Computed values

At the r²SCAN+rVV10 level, monoclinic C₂H₈CdN₂O₄Te₂ [P2₁/c, monoclinic] (at 8 GPa) shows an orientationally averaged effective hole mass (harmonic average) of 1.364 m_0.
According to DFT (PBEsol), Mg2CoAl [P63/mmc] has a density of states N(E) averaged over approximately E_F ± 0.2 eV of 0.776 states/eV per atom.
According to SevenNet-l3i5 (machine-learned potential), BaAu2Ge [P63/mmc] has a K_0 of 56 GPa.
At the DFT (PBEsol) level, monoclinic Mo1 W5 [C2/m, monoclinic] shows a density of states N(E) averaged over approximately E_F ± 0.2 eV of 0.489 states/eV per atom.
At the DD-PBE0 level, orthorhombic Ca2 O4 Pt1 [Cmmm, orthorhombic] (at 12 GPa) shows a theoretical minimum direct band gap of 4.035 eV.
According to revTPSS, SnO [Cmce] has an effective mass of electrons of 0.28 m_0.
At the MS-B86bl level, cubic Ga2 O1 Ti6 [Fm3̄m, cubic] shows a mean atomic volume of 15.0 Å³/atom.
According to r²SCAN+rVV10, W2SnTe4Se2 [P3m1] has a theoretical band-gap energy of 0.00 eV.
According to HSE06 hybrid DFT, tetragonal Al2 Ni5 Pt1 [I4/mmm, tetragonal] has a density of states N(E) averaged over approximately E_F ± 0.2 eV of 0.176 states/eV per atom, a spin polarisation in the vicinity of the Fermi level of -0.34 % and a maximum local spin moment of 0.646 μB.
According to PBEsol+D3, LiLa2AuO2Se2 [P-4m2] has a K_0 of 84 GPa.
According to HSE12s, rhombohedral Se2 Ti1 [R3̄m, rhombohedral] has a theoretical band-gap energy of 0.00 eV. Experimentally, Se2 Ti1 (1T, normal state (1x1x1), P-3m1) has a band gap of 0.08 eV (300 K, ARPES).
At the HSE12 level, β-O shows a magnetization M of 1.00 μB per atom.